DFT results

tetragonal LuLiS2 in I41/amd; r²SCAN+rVV10; ΔHf -2.10 eV/atom
rhombohedral HfLi2TeO6 in R3; r²SCANh; ΔHf -2.33 eV/atom
NaAgTe in Pnma; r²SCAN+rVV10; ΔHf -0.64 eV/atom
tetragonal Fe2CaSi2 in I4/mmm; r²SCAN; ΔHf -0.35 eV/atom
trigonal Zr2H in P-3m1; r²SCAN; ΔHf -0.24 eV/atom
monoclinic MgHAsO4 in P2/c; r²SCAN+D3; ΔHf -1.81 eV/atom
tetragonal CuRbO in I41/amd; r²SCAN; ΔHf -0.97 eV/atom
monoclinic Na3AsF6 in C2/m; r²SCAN; ΔHf -2.66 eV/atom
ScTiSn in P63/mmc; PBE; ΔHf -0.39 eV/atom
rhombohedral CsCaO3H3 in R3c; r²SCAN; ΔHf -1.77 eV/atom
cubic BiCs2Br6 in Fm-3m; r²SCAN+rVV10; ΔHf -1.32 eV/atom
tetragonal Ti2Zr2SbAs in I4mm; r²SCAN; ΔHf -0.89 eV/atom
A15 Nb3Ge; r²SCAN; ΔHf -0.33 eV/atom
K2S3 in Cmc21; PBE; ΔHf -0.81 eV/atom [measured: formation enthalpy -474 kJ/mol, or -0.983 eV/atom (orthorhombic)]
orthorhombic AgCa in Cmcm; r²SCAN; ΔHf -0.31 eV/atom [measured: formation enthalpy -56 kJ/mol, or -0.2902 eV/atom (alpha-TlI type, solution calorimetry)]
orthorhombic Cu2NiC3N3 in Cmc21; r²SCAN; ΔHf 0.43 eV/atom
tetragonal Nb2LuKO7 in I-4m2; HSE06; ΔHf -2.88 eV/atom
tetragonal SnCuCaF in P4/nmm; r²SCAN; ΔHf -1.70 eV/atom
triclinic CoTeCl5F in P1; r²SCAN+U; ΔHf -1.02 eV/atom
monoclinic WCa2SrO6 in Pc; PBE0; ΔHf -2.86 eV/atom
trigonal CsReP2O8 in P-3; r²SCAN; ΔHf -2.17 eV/atom
monoclinic MoZnSr2O6 in P21/c; r²SCAN+U; ΔHf -2.57 eV/atom
CeMg2Si2 in P4/mmm; r²SCAN; ΔHf -0.48 eV/atom
rhombohedral SnCo3GeS2 in R-3m; r²SCAN; ΔHf -0.22 eV/atom